Calculated properties

formula, symmetry, system, measured, method, remark, result
Pd3ZnO6, Cmmm, -, -, r²SCAN50, -, calculated largest eigenvalue gap in the neighborhood of the Fermi level 3.963 eV; calculated occupied-unoccupied gap 3.963 eV
LuF₃, "Pm3̄m, No. 221", "neutral interstitial Li, cell size N_atoms = 32", -, TM, -, calculated largest eigenvalue gap in the neighborhood of the Fermi level 4.968 eV; calculated occupied-unoccupied gap 0.000 eV
In₂GaAlAs₄, "I4̄2m, No. 121", "Pb substituting for Ga, 1 out of 5", -, B3LYP, -, calculated largest eigenvalue gap in the neighborhood of the Fermi level 0.384 eV; highest spin magnetic moment among all atomic sites 0.043 μ_B
LiMnPO₄, "Cmcm, No. 63", "Cu substituting for Mn, 1 out of 4", -, hybrid DFT (HSE06), not the ground state, calculated largest eigenvalue gap in the neighborhood of the Fermi level 3.208 eV; calculated occupied-unoccupied gap 0.817 eV; M_tot per cell 16 μ_B; highest spin magnetic moment among all atomic sites 4.598 μ_B
BaPbHf₂O₆, "Amm2, No. 38", -, -, hybrid DFT (HSE06), -, calculated largest eigenvalue gap in the neighborhood of the Fermi level 5.081 eV; calculated occupied-unoccupied gap 5.081 eV
alpha-Bi₂SeO₅, -, -, -, r²SCAN+rVV10, -, calculated largest eigenvalue gap in the neighborhood of the Fermi level 3.260 eV; calculated occupied-unoccupied gap 3.260 eV
CdTe, -, "Pt substituting for Cd, 1 out of 16", "undoped CdTe (cubic, F-43m): band gap 1.45 eV", CAM-B3LYP, doubtful, calculated largest eigenvalue gap in the neighborhood of the Fermi level 2.773 eV; calculated occupied-unoccupied gap 2.773 eV; M_tot per cell 2 μ_B; highest spin magnetic moment among all atomic sites 0.796 μ_B
ScIn₂N₃, "P3̄m1, No. 164", "Mg substituting for Sc, 1 out of 4", -, hybrid DFT (HSE06), "doubtful: the moment doesn't fit the electron count, so bands are partly filled on this k-mesh", calculated largest eigenvalue gap in the neighborhood of the Fermi level 2.061 eV; calculated occupied-unoccupied gap 0.000 eV; M_tot per cell 0.502 μ_B; highest spin magnetic moment among all atomic sites 0.089 μ_B
B₄PAsSb₂, "I4̄2m, No. 121", "Si substituting for Sb, 1 out of 8", -, TM, -, calculated largest eigenvalue gap in the neighborhood of the Fermi level 0.606 eV; calculated occupied-unoccupied gap 0.000 eV
CsLi₂H₆N₃, "Cmcm, No. 63", -, -, DFT (r2SCAN), -, calculated largest eigenvalue gap in the neighborhood of the Fermi level 2.791 eV; calculated occupied-unoccupied gap 2.791 eV
SnSi₃, "P4̄m2, No. 115", -, -, hybrid DFT (HSE06), -, calculated largest eigenvalue gap in the neighborhood of the Fermi level 0.591 eV; calculated occupied-unoccupied gap 0.591 eV
GeSiO4, Cmmm, "As substituting for O (next to 2 Ge and 1 Si), 1 in 32", -, hybrid DFT (HSE06), -, calculated largest eigenvalue gap in the neighborhood of the Fermi level 2.122 eV; calculated occupied-unoccupied gap 2.122 eV; M_tot per cell 1 μ_B; highest spin magnetic moment among all atomic sites 0.388 μ_B
TiSn₃S₆Se₂, "C2, No. 5", "neutral S-on-Sn antisite (next to 4 S and 2 Se), cell size N_atoms = 24", -, hybrid DFT (HSE06), -, calculated largest eigenvalue gap in the neighborhood of the Fermi level 1.117 eV; calculated occupied-unoccupied gap 1.117 eV
orthorhombic Ba₂SiO₄, "Pnma, No. 62", -, -, hybrid DFT (HSE06), -, calculated largest eigenvalue gap in the neighborhood of the Fermi level 6.457 eV; calculated occupied-unoccupied gap 6.457 eV
Al4As3Sb, Amm2, "P substituting for Sb, 1 in 4", -, DD-r²SCANH, -, calculated largest eigenvalue gap in the neighborhood of the Fermi level 1.844 eV; calculated occupied-unoccupied gap 1.844 eV
NaAg₃TiSe₄, "P4̄3m, No. 215", -, -, hybrid DFT (HSE06), -, calculated largest eigenvalue gap in the neighborhood of the Fermi level 2.187 eV; calculated occupied-unoccupied gap 2.187 eV
La2SnO5, Pbam, "Bi substituting for Sn, 1 in 4", -, DD-PBE0, "doubtful: a hybrid seldom loses a moment, so this one has probably kept a false state from its start", calculated largest eigenvalue gap in the neighborhood of the Fermi level 2.486 eV; calculated occupied-unoccupied gap 0.000 eV; M_tot per cell 0.000 μ_B; highest spin magnetic moment among all atomic sites 0.000 μ_B
Hg₈STe₇, "Fmm2, No. 42", "neutral interstitial O, cell size N_atoms = 32", -, hybrid DFT (HSE06), -, calculated largest eigenvalue gap in the neighborhood of the Fermi level 0.250 eV; calculated occupied-unoccupied gap 0.250 eV
tetragonal KMnF₃, "I4/mcm, No. 140", "Cu substituting for Mn, 1 out of 8", -, AM05, -, calculated largest eigenvalue gap in the neighborhood of the Fermi level 1.929 eV; calculated occupied-unoccupied gap 0.000 eV
MgV₂O₆, "C2/m, No. 12", "neutral O self-interstitial, cell size N_atoms = 27", -, DD-r²SCANH, -, calculated largest eigenvalue gap in the neighborhood of the Fermi level 4.814 eV; calculated occupied-unoccupied gap 4.814 eV
Gd3SbO7, Cmcm, "N substituting for O (site 1 of 4), 1 in 28", -, hybrid DFT (HSE06), doubtful, calculated largest eigenvalue gap in the neighborhood of the Fermi level 2.170 eV; calculated occupied-unoccupied gap 2.170 eV; M_tot per cell 83 μ_B; highest spin magnetic moment among all atomic sites 6.848 μ_B
Li₄CuCl₅, "R3m, No. 160", "Mg substituting for Li (site 3 of 4), 1 out of 16", -, DFT-PBEsol, "doubtful: the moment doesn't fit the electron count, so bands are partly filled on this k-mesh", calculated largest eigenvalue gap in the neighborhood of the Fermi level 1.249 eV; calculated occupied-unoccupied gap 0.000 eV
M-YTaO4, C2/c, "Mo substituting for Ta, 25% Mo", undoped YTaO4 (C2/c): band gap 5.0 eV (transmittance), hybrid DFT (HSE06), -, calculated largest eigenvalue gap in the neighborhood of the Fermi level 2.233 eV; calculated occupied-unoccupied gap 2.046 eV; M_tot per cell 1 μ_B; highest spin magnetic moment among all atomic sites 0.551 μ_B
CdZn₃S₃Se, "P3m1, No. 156", "neutral vacancy on the Zn sublattice (next to 4 S), cell size N_atoms = 32", -, hybrid DFT (HSE06), -, calculated largest eigenvalue gap in the neighborhood of the Fermi level 2.424 eV; calculated occupied-unoccupied gap 0.000 eV
Al₄CO₄, "Cmc2₁, No. 36", "Ni substituting for Al (site 2 of 3), 1 out of 24", -, MGGAC, doubtful, calculated largest eigenvalue gap in the neighborhood of the Fermi level 1.825 eV
TiTa₃O₆, "R3̄, No. 148", "neutral interstitial H, cell size N_atoms = 40", -, DFT (LDA), "doubtful: the moment doesn't fit the electron count, so bands are partly filled on this k-mesh", calculated largest eigenvalue gap in the neighborhood of the Fermi level 0.590 eV; calculated occupied-unoccupied gap 0.000 eV
GaI2, C2, -, -, hybrid DFT (HSE06), -, calculated largest eigenvalue gap in the neighborhood of the Fermi level 3.472 eV; calculated occupied-unoccupied gap 3.472 eV
6H-ZnS, -, "B substituting for Zn (site 2 of 3), 1 out of 18", "undoped ZnS (6H, P63mc): band gap 3.84 eV", hybrid DFT (HSE06), "doubtful: the k-mesh, or the interpolation on it, may be too coarse", calculated largest eigenvalue gap in the neighborhood of the Fermi level 2.855 eV; calculated occupied-unoccupied gap 0.000 eV
CsLiMnTe₂, "I4̄m2, No. 119", -, -, hybrid DFT (HSE06), not the ground state, calculated largest eigenvalue gap in the neighborhood of the Fermi level 2.351 eV; calculated occupied-unoccupied gap 2.351 eV; highest spin magnetic moment among all atomic sites 4.628 μ_B
Co₂S₂₅, "P1, No. 1", dopant pair: middle, -, r²SCAN+rVV10, -, calculated largest eigenvalue gap in the neighborhood of the Fermi level 0.470 eV; calculated occupied-unoccupied gap 0.454 eV
Cs₂PtP₂, "C2/c, No. 15", "Se substituting for P, 1 out of 12", -, DFT (r2SCAN), doubtful, calculated largest eigenvalue gap in the neighborhood of the Fermi level 0.458 eV
Bi₆TeO₁₂, "R3̄, No. 148", -, -, DD-r²SCANH, -, calculated largest eigenvalue gap in the neighborhood of the Fermi level 4.429 eV; calculated occupied-unoccupied gap 4.429 eV